DFT results

## TiOsB2 (Pnma)
the learned potential PET-MAD, at its own relaxed structure and not DFT's results
volume after relaxation with a machine learning potential: 10.54 Å³/atom
MLIP formation energy (MLIP-relaxed structures): -0.654 eV per atom
ΔE_MLIP vs. competing phases (all phases MLIP-relaxed): 184 meV/atom

## Al3La2Pt5 (No. 72)
the learned potential PET-MAD, at its own relaxed structure and not DFT's results
volume after relaxation with a machine learning potential: 19.29 Å³/atom
MLIP formation energy (MLIP-relaxed structures): -1.158 eV per atom
ΔE_MLIP vs. competing phases (all phases MLIP-relaxed): 60 meV/atom

## C4CeTi4 (No. 87)
the learned potential PET-OMATPES, at its own relaxed structure and not DFT's results
volume after relaxation with a machine learning potential: 13.19 Å³/atom
MLIP formation energy (MLIP-relaxed structures): -0.732 eV per atom
ΔE_MLIP vs. competing phases (all phases MLIP-relaxed): 139 meV/atom

## BaMn2O4 (No. 40)
the learned potential PET-OMATPES, at its own relaxed structure and not DFT's results
volume after relaxation with a machine learning potential: 13.06 Å³/atom
MLIP formation energy (MLIP-relaxed structures): -2.371 eV per atom
ΔE_MLIP vs. competing phases (all phases MLIP-relaxed): 70 meV/atom

## CsF6NaV (No. 129)
the learned potential PET-OMATPES, at its own relaxed structure and not DFT's results
volume after relaxation with a machine learning potential: 17.75 Å³/atom
MLIP formation energy (MLIP-relaxed structures): -3.150 eV per atom
ΔE_MLIP vs. competing phases (all phases MLIP-relaxed): 33 meV/atom

## LaLuO6Te (No. 163)
the learned potential PET-MAD, at its own relaxed structure and not DFT's results
volume after relaxation with a machine learning potential: 14.62 Å³/atom
MLIP formation energy (MLIP-relaxed structures): -2.677 eV per atom
ΔE_MLIP vs. competing phases (all phases MLIP-relaxed): 53 meV/atom

## O13Th5Y2 (No. 1)
the learned potential PET-MAD, at its own relaxed structure and not DFT's results
volume after relaxation with a machine learning potential: 14.92 Å³/atom
MLIP formation energy (MLIP-relaxed structures): -4.073 eV per atom
ΔE_MLIP vs. competing phases (all phases MLIP-relaxed): 22 meV/atom

## Cr2F6H3Rb3 (No. 160)
the learned potential PET-OMATPES, at its own relaxed structure and not DFT's results
volume after relaxation with a machine learning potential: 16.28 Å³/atom
MLIP formation energy (MLIP-relaxed structures): -2.206 eV per atom
ΔE_MLIP vs. competing phases (all phases MLIP-relaxed): 73 meV/atom

## BBeO4Y (No. 82)
the learned potential PET-MAD, at its own relaxed structure and not DFT's results
volume after relaxation with a machine learning potential: 9.60 Å³/atom
MLIP formation energy (MLIP-relaxed structures): -3.151 eV per atom
ΔE_MLIP vs. competing phases (all phases MLIP-relaxed): 119 meV/atom

## F6VZr (No. 225)
the learned potential PET-OMATPES, at its own relaxed structure and not DFT's results
volume after relaxation with a machine learning potential: 16.83 Å³/atom
MLIP formation energy (MLIP-relaxed structures): -3.670 eV per atom
ΔE_MLIP vs. competing phases (all phases MLIP-relaxed): 6 meV/atom
observed: volume 16.74 Å³/atom (diffraction)

## BaCaGaO6Ru (No. 82)
the learned potential PET-MAD, at its own relaxed structure and not DFT's results
volume after relaxation with a machine learning potential: 11.98 Å³/atom
MLIP formation energy (MLIP-relaxed structures): -2.139 eV per atom
ΔE_MLIP vs. competing phases (all phases MLIP-relaxed): 114 meV/atom

## Ba2CrO6Pa (No. 123)
the learned potential PET-OMATPES, at its own relaxed structure and not DFT's results
volume after relaxation with a machine learning potential: 15.08 Å³/atom
MLIP formation energy (MLIP-relaxed structures): -3.266 eV per atom
ΔE_MLIP vs. competing phases (all phases MLIP-relaxed): 74 meV/atom

## Hf2NSe2 (No. 164)
the learned potential PET-MAD, at its own relaxed structure and not DFT's results
volume after relaxation with a machine learning potential: 19.50 Å³/atom
MLIP formation energy (MLIP-relaxed structures): -1.554 eV per atom
ΔE_MLIP vs. competing phases (all phases MLIP-relaxed): 127 meV/atom

## NdSb2Tl (No. 59)
the learned potential PET-OMat, at its own relaxed structure and not DFT's results
volume after relaxation with a machine learning potential: 32.24 Å³/atom
MLIP formation energy (MLIP-relaxed structures): -0.548 eV per atom
ΔE_MLIP vs. competing phases (all phases MLIP-relaxed): 61 meV/atom

## InOsTcO6 (P-421m)
the learned potential PET-MAD, at its own relaxed structure and not DFT's results
volume after relaxation with a machine learning potential: 11.37 Å³/atom
MLIP formation energy (MLIP-relaxed structures): -1.406 eV per atom
ΔE_MLIP vs. competing phases (all phases MLIP-relaxed): 84 meV/atom

## AlCrO4 (Cmmm)
the learned potential PET-OMATPES, at its own relaxed structure and not DFT's results
volume after relaxation with a machine learning potential: 9.09 Å³/atom
MLIP formation energy (MLIP-relaxed structures): -2.422 eV per atom
ΔE_MLIP vs. competing phases (all phases MLIP-relaxed): 78 meV/atom

## Li13Sb3Se2 (No. 12)
the learned potential PET-MAD, at its own relaxed structure and not DFT's results
volume after relaxation with a machine learning potential: 18.00 Å³/atom
MLIP formation energy (MLIP-relaxed structures): -0.934 eV per atom
ΔE_MLIP vs. competing phases (all phases MLIP-relaxed): 38 meV/atom

## As4La2Mn3 (No. 72)
the learned potential PET-OMATPES, at its own relaxed structure and not DFT's results
volume after relaxation with a machine learning potential: 22.22 Å³/atom
MLIP formation energy (MLIP-relaxed structures): -0.966 eV per atom
ΔE_MLIP vs. competing phases (all phases MLIP-relaxed): 106 meV/atom

## AlGdSe4Zn (No. 23)
the learned potential PET-OMATPES, at its own relaxed structure and not DFT's results
volume after relaxation with a machine learning potential: 23.71 Å³/atom
MLIP formation energy (MLIP-relaxed structures): -1.279 eV per atom
ΔE_MLIP vs. competing phases (all phases MLIP-relaxed): 110 meV/atom

## Ba3BeCuO5 (No. 11)
the learned potential PET-MAD, at its own relaxed structure and not DFT's results
volume after relaxation with a machine learning potential: 17.80 Å³/atom
MLIP formation energy (MLIP-relaxed structures): -2.422 eV per atom
ΔE_MLIP vs. competing phases (all phases MLIP-relaxed): 70 meV/atom

## BO2Ta2 (No. 164)
the learned potential PET-MAD, at its own relaxed structure and not DFT's results
volume after relaxation with a machine learning potential: 12.29 Å³/atom
MLIP formation energy (MLIP-relaxed structures): -1.767 eV per atom
ΔE_MLIP vs. competing phases (all phases MLIP-relaxed): 329 meV/atom

## BaIrMnO6 (No. 74)
the learned potential PET-OMATPES, at its own relaxed structure and not DFT's results
volume after relaxation with a machine learning potential: 13.18 Å³/atom
MLIP formation energy (MLIP-relaxed structures): -1.695 eV per atom
ΔE_MLIP vs. competing phases (all phases MLIP-relaxed): 61 meV/atom

## O7PbW2 (No. 42)
the learned potential PET-MAD, at its own relaxed structure and not DFT's results
volume after relaxation with a machine learning potential: 12.81 Å³/atom
MLIP formation energy (MLIP-relaxed structures): -2.046 eV per atom
ΔE_MLIP vs. competing phases (all phases MLIP-relaxed): 133 meV/atom

## Hf4Re3Ir2Be3 (P63/mmc)
the learned potential PET-MAD, at its own relaxed structure and not DFT's results
volume after relaxation with a machine learning potential: 15.39 Å³/atom
MLIP formation energy (MLIP-relaxed structures): -0.534 eV per atom
ΔE_MLIP vs. competing phases (all phases MLIP-relaxed): 113 meV/atom